Simulation summary

Task: estimate the GGA-PBEsol result for a Si dopant on a B site in chalcopyrite BCuS<sub>2</sub> (ε<sub>biaxial</sub> = +0.5%, strain plane (001) in the ordered-cell basis, Si doping level 25%).
Answer: theoretical widest DOS gap near the Fermi level E<sub>F</sub> 1.554 eV and theoretical gap between the highest occupied and lowest unoccupied levels 0.000 eV
Experimentally, undoped BCuS2 (I-42d) has a band gap of 3.61 eV (powder, UV-Vis diffuse reflectance).

Q: What does HSE06 give for ordered Ga<sub>0.75</sub>Al<sub>0.25</sub>N (Pm)?
A: The theoretical widest DOS gap near the Fermi level E<sub>F</sub> is 3.505 eV and the theoretical gap between the highest occupied and lowest unoccupied levels is 3.505 eV.
Experiment gives Ga0.75Al0.25N (alloy, amorphous) an optical gap of 4.1 eV (film, from transmission cutoff near 300 nm, UV-visible transmission).

Q: What does HSE06@PBE give for a N dopant on an O site in α-Ga<sub>2</sub>O<sub>3</sub> (with 16.7% nitrogen) (remark: doubtful)?
A: The theoretical widest DOS gap near the Fermi level E<sub>F</sub> is 1.846 eV.
Experiment gives undoped Ga2O3 (α, corundum, R-3c) a band gap of 5.1 eV.

Q: What does r2SCAN+rVV10 give for Lu substituting for Hf in 1T-HfS2 (P-3m1) (under +3% of biaxial strain in the (0001) plane, 1 in 9)?
A: The theoretical widest DOS gap near the Fermi level E<sub>F</sub> is 1.345 eV and the theoretical gap between the highest occupied and lowest unoccupied levels is 0.000 eV.
In experiments on undoped HfS2 (P-3m1), the band gap is 1.9 eV.

Task: estimate the HSE06@PBE result for ordered CdS<sub>0.5</sub>Se<sub>0.5</sub> (P3m1).
Answer: theoretical widest DOS gap near the Fermi level E<sub>F</sub> 1.532 eV and theoretical gap between the highest occupied and lowest unoccupied levels 1.532 eV

Q: What does HSE06@PBE give for AgAuF<sub>4</sub> (I4/mcm)?
A: The theoretical widest DOS gap near the Fermi level E<sub>F</sub> is 3.040 eV and the theoretical gap between the highest occupied and lowest unoccupied levels is 3.040 eV.

Q: What does GGA-PBE give for RbKAs2F12 (P-1)?
A: The theoretical widest DOS gap near the Fermi level E<sub>F</sub> is 5.147 eV and the theoretical gap between the highest occupied and lowest unoccupied levels is 5.147 eV.

Task: estimate the HSE06 result for a N dopant on an O site (site 5 of 5) in NbO<sub>5</sub>V (Cc) (with 10% nitrogen) (remark: doubtful).
Answer: theoretical widest DOS gap near the Fermi level E<sub>F</sub> 1.442 eV